* (110)-oriented molybdenum tetraboride surface (Immm), film 5.1 angstroms in thickness: DFT (PBE) density of states within about 0.2 eV of the Fermi energy 0.395 states/eV per atom
* TaSeS (R3m): DFT (LDA) density of states within about 0.2 eV of the Fermi energy 0.583 states/eV per atom
* (010)-oriented AlCrB3 surface (Cm), film 7.3 angstroms in thickness: DFT (LDA) (remark: doubtful) density of states within about 0.2 eV of the Fermi energy 0.430 states/eV per atom
* ZrTiN2 (P4/mmm): r2SCAN+SOC density of states within about 0.2 eV of the Fermi energy 0.410 states/eV per atom, avg. Fermi velocity vF 7.410 10⁵ m/s
* hcp cobalt (P6_3/mmc): LDA (VWN) density of states within about 0.2 eV of the Fermi energy 0.883 states/eV per atom, spin polarization around the Fermi energy -57.34 %, maximum atom-resolved spin moment 1.597 μ_B [measured: ordered moment = 1.71 μB (powder, for Co)]
* (110)-oriented B1 yttrium bismuthide surface, film 11.0 angstroms in thickness: WC density of states within about 0.2 eV of the Fermi energy 0.332 states/eV per atom
* (100)-oriented MoWN2 surface (Imm2), film 8.6 angstroms in thickness: DFT (r2SCAN) density of states within about 0.2 eV of the Fermi energy 0.508 states/eV per atom
* rock salt hafnium nitride (Fm-3m): DFT (PBE) density of states within about 0.2 eV of the Fermi energy 0.311 states/eV per atom, avg. Fermi velocity vF 10.71 10⁵ m/s
* (11-20)-oriented MoSiC2 surface (P3m1), film 4.6 angstroms in thickness: DFT (LDA) density of states within about 0.2 eV of the Fermi energy 0.504 states/eV per atom
* iron diantimonide, thin (001)-oriented layer, t ≈ 8 Å, outermost Fe atoms replaced with Ni: rVV10 density of states within about 0.2 eV of the Fermi energy 0.878 states/eV per atom, spin polarization around the Fermi energy -30.09 %, maximum atom-resolved spin moment 1.388 μ_B
* (100)-oriented Ga2Ag2ZrSr surface (Imm2), film 8.6 angstroms in thickness: DFT (PBE) density of states within about 0.2 eV of the Fermi energy 0.786 states/eV per atom
* Al2CoIr (Fm-3m): DFT (r2SCAN) density of states within about 0.2 eV of the Fermi energy 0.358 states/eV per atom, avg. Fermi velocity vF 3.427 10⁵ m/s
* FeCo3 (P-6m2), (11-20) surface, 4.9 Å film: DFT (PBEsol) (remark: doubtful: the cells may differ in a second way, such as a distortion that only some of them made, so their differences needn't come from the stated change) density of states within about 0.2 eV of the Fermi energy 1.195 states/eV per atom, spin polarization around the Fermi energy -66.22 %, maximum atom-resolved spin moment 2.879 μ_B
* (110)-oriented niobium monoxide surface (Pm-3m), film 9.9 angstroms in thickness: DFT (PBE) density of states within about 0.2 eV of the Fermi energy 0.607 states/eV per atom
* In2GaN2As (Imm2): DFT (r2SCAN) density of states within about 0.2 eV of the Fermi energy 0.146 states/eV per atom
* (10-10)-oriented PbMg5 surface (P-62m), film 4.8 angstroms in thickness: DFT (LDA) (remark: doubtful) density of states within about 0.2 eV of the Fermi energy 0.389 states/eV per atom